First-principles data

With rev-vdW-DF2, we obtain for a Bi substitutional on Te (Bi_Te) in trigonal Hf3S5Te (P3m1) (1 in 4) (remark: doubtful) a density of states N(E) averaged over approximately EF ± 0.4 eV of 0.220 states/eV per atom.

Calculations on a Ge substitutional on B (Ge_B) (site 1 of 2) in YAB (Al3YB4O12) (R32) (1 in 8) with mBJ (remark: doubtful: differences from other cells or methods may come from unequal k-meshes, smearings or other settings) yield a largest single-site spin moment (m_max) of 0.437 μ_B.

Calculations on a free-standing 2D crystal of 1T-CoSe2 (3 layers) with TM yield an E_vac − EF of 5.52 eV.

Calculations on a Hf substitutional on Y (Hf_Y) in hexagonal Al3Cu2Y (P6/mmm) (1 in 6) with SG4 (remark: doubtful: it includes the strain energy of another functional's geometry) yield a substitution energy E_sub of 1.37 eV.

In the lab, Rh2Si (Pnma) shows a = 5.41, b = 3.93, c = 7.38 Å (X-ray diffraction, on the paper's own axes) and a density of 9.9 g/cm³ (α-Co2Si type). With DFT-r2SCAN, we obtain for orthorhombic Rh2Si (Pnma) a unit-cell parameter a of 5.453 Å, a unit cell dimension b of 3.922 Å, a cell parameter along the c axis of 7.368 Å, a density of 9.859 g/cm^3, a mean distance to the closest neighbouring atom of 2.418 Å and a minimum nearest-neighbour distance of 2.390 Å.

Experimentally, MnGe (P213) has an ordered moment of 1.81 μB (for Mn, in a model of a helix of constant moment, at 1.8 K, by neutron diffraction, on a powder). With optB86b-vdW, we obtain for hexagonal MnGe (P6/mmm) a density of states N(E) averaged over approximately EF ± 0.2 eV of 0.657 states/eV per atom, a spin polarization around the Fermi energy of 8.81 % and a largest single-site spin moment (m_max) of 2.016 μ_B.

With r2SCAN+SOC, we obtain for neutral Ti on the Pt site (Ti_Pt) (next to 2 Pt, 8 Si and 4 W) in tetragonal Pt2WTiSi4 (P4/mmm) (32-atom cell, from the pure elements) an E_f of 0.80 eV.

Calculations on a neutral Zn vacancy defect (v_Zn) in hexagonal AlZnMg6 (P-6m2) (48-atom cell) with DFT-r2SCAN yield a density of states N(E) averaged over approximately EF ± 0.4 eV of 0.346 states/eV per atom.

Calculations on a (100) slab of In2Pd4Ca (about 12 Å thick (on the ordered crystal's own axes), with Ba for the outermost Ca) with DFT (LDA) yield a theoretical energy band gap of 0.00 eV.

Calculations on orthorhombic Al6NiTi3 (Amm2) with MACE-MPA-0 (machine-learned potential) (remark: doubtful: the cell and its end members may not have kept one structure) yield a ΔH_mix relative to Ti2Al3 (I4/mmm) and Ni2Al3 (I4/mmm) of 45.04 meV atom⁻¹.

With DFT-r2SCAN, we obtain for tetragonal PtRhRu2 (P4mm) a mean atomic volume of 14.0 Å3/atom.

Calculations on monoclinic ordered CaBiO2I0.25Cl0.75 (Cm) with optB88-vdW (remark: doubtful: it includes the strain energy of another functional's geometry) yield a ΔHf of -2.32 eV/atom.

With LAK, we obtain for hexagonal MoW2Se2Te4 (P-6m2) a theoretical gap between the highest occupied and lowest unoccupied levels of 0.141 eV.

Calculations on a (100) slab of orthorhombic CuLaS2 (Pnma) (14.3 Å film) with r2SCAN+SOC (remark: doubtful: it includes the strain energy of another functional's geometry) yield a specific surface energy of 0.54 J/m².

Calculations on the (100) surface of Au2CuIn (I4/mmm) (6.3 Å film) with BEEF-vdW yield an E_vac − EF of 4.65 eV.

Calculations on neutral Ir on the Hf site (Ir_Hf) in cubic CoIrHfSc (F-43m) (32-atom cell) with DFT (LDA) yield a density of states N(E) averaged over approximately EF ± 0.4 eV of 0.734 states/eV per atom, a spin polarization around the Fermi energy of -6.45 %, a total magnetization of the cell of 6.061 μ_B and a largest single-site spin moment (m_max) of 0.852 μ_B.